With DFT (r2SCAN), we obtain for FeLiOS [P4/nmm] (remark: not the ground state) a magnetic moment of 1.25 μB/atom. With DFT-PBEsol, we obtain for TaVO5 [Pm] a density of 6.013 g/cm³, a mean distance to the nearest neighbour of 1.817 Å, a lattice constant a of 3.786 Å, a lattice constant b of 3.631 Å, a lattice constant c of 6.405 Å and a β of the conventional cell of 102.0 °. With r2SCAN+D3(BJ), we obtain for a 2D slab of SnSiS2Se2 (under an in-plane biaxial strain of +3%) (remark: doubtful) an ionization potential of 6.62 eV. With DFT-PBEsol, we obtain for zirconium titanate [P-4m2] (with the lattice vectors of GeTiO4) a calculated band gap of 2.48 eV. Experiment gives unstrained ZrTiO4 (alloy, Pbcn) a band gap of 3.65 eV (diffuse reflectance at room temperature). With PET-OMat-S (machine-learned potential), we obtain for ZrTa2W2C5 [Imm2] (remark: without LO-TO splitting) a highest zone-center phonon of 633 cm-1. Calculations on SnGe2SiO8 [Pm] (-4.5% strain along [010], no Poisson relaxation) with rSCAN yield an electron effective mass of 0.33 m_e. With DFT (r2SCAN), we obtain for In4NPAs2 [Cm] (Cm ordered phase, 46% dissimilar pairs) a volume of 24.1 Å³/atom. Calculations on NaSr2O6Br [Fm-3m] (on the lattice of NaSr2O6I) with DFT-PBE yield a calculated band gap of 0.66 eV. With DFT-PBE, we obtain for TiNbN2 [I41/amd] (remark: doubtful: it includes the strain energy of another functional's geometry) an energy relative to the C2/m structure of -0.35 meV/atom. With DFT-PBE, we obtain for Mn2NCl [P-4m2] a magnetic moment of 1.28 μB/atom. With DFT-PBEsol, we obtain for Mg2ZnO3 [P-3m1] (-1.5% strain along [0001], no Poisson relaxation) a mean distance to the nearest neighbour of 2.096 Å, a shortest distance from O to its first shell of neighbours of 2.086 Å and a longest distance from O to its first shell of neighbours of 2.127 Å. Calculations on 2H-tungsten ditelluride [P6_3/mmc] with rev-vdW-DF2 (remark: doubtful) yield a density of 9.466 g/cm³. As measured, WTe2 (orthorhombic, Pmn21) has a density of 9.43 g/cm³ (298 K).